Task: estimate the GGA-PBEsol result for La2Ni4Zn3Ge3 in P6/mmm, hexagonal (-2.4% (0001) biaxial strain).
Answer: strain normal to the (0001) plane 1.950 %

Task: estimate the LDA result for PtAl2 in I4/mmm (-2% biaxial strain in the (001) plane).
Answer: density of states within about 0.2 eV of the Fermi level 0.230 states/eV per atom and mean Fermi velocity 9.751 10⁵ m/s

In the lab, unstrained Li2O (Fm-3m) shows an electronic permittivity of 2.68 (infrared reflectivity) and a refractive index of 1.644 (at 589.3 nm, 293 K).
Q: What does GGA-PBEsol give for α-lithia (+2.4% (001) biaxial strain)?
A: The lowest optical phonon at the zone centre (negative if imaginary) is 408.7 cm⁻¹, the mean electronic relative permittivity is 2.946, the long-wavelength refractive index (mean over directions) is 1.716 and the birefringence (extraordinary less ordinary index) is 0.006.

Task: estimate the GGA-PBE result for alpha-gallium orthoarsenate in P3121, trigonal (+3% (11-20) biaxial strain).
Answer: strain normal to the (11-20) plane -2.235 %

Task: estimate the r²SCAN result for SnBiSbSe4 in R3m (+2% uniaxial strain along [0001]).
Answer: mean transverse strain -0.640 %

Measurements on PtTe (R-3m) find a band gap of 0 eV (a metal, no gap).
Task: estimate the r²SCAN result for PtTe in P63/mmc.
Answer: calculated band gap 0.0 eV

Task: estimate the MACE-MPA-0 (machine-learned potential) result for Sc2InGaO6 in P-6m2, hexagonal.
Answer: elastic constant C44 79.80 GPa, Poisson's ratio (Hill average) 0.329, longitudinal speed of sound in a polycrystal 7.048 km/s, transverse speed of sound in a polycrystal 3.561 km/s and elastic Debye temperature 513.4 K

Q: What does GGA-PBEsol give for VMnB2 in Amm2, orthorhombic?
A: The formation energy is -0.7 eV per atom.

Q: What does HSE give for ordered Hf0.75Zr0.25Se2 in C2/m, monoclinic (+2% (100) biaxial strain)?
A: The calculated band gap is 1.2 eV.

Q: What does PET-OMat-S (machine-learned potential) give for MgTa11Si8 in P4/m, tetragonal?
A: The bulk modulus is 190 GPa.

Task: estimate the LDA result for Ag in Fm-3m (remark: doubtful: it includes the strain energy of another functional's geometry).
Answer: energy relative to the R-3m structure -1.21 meV/atom

Task: estimate the GGA-PBEsol result for LaAlH6 in R-3m, rhombohedral (-0.5% (0001) biaxial strain).
Answer: volume 9 Å³ per atom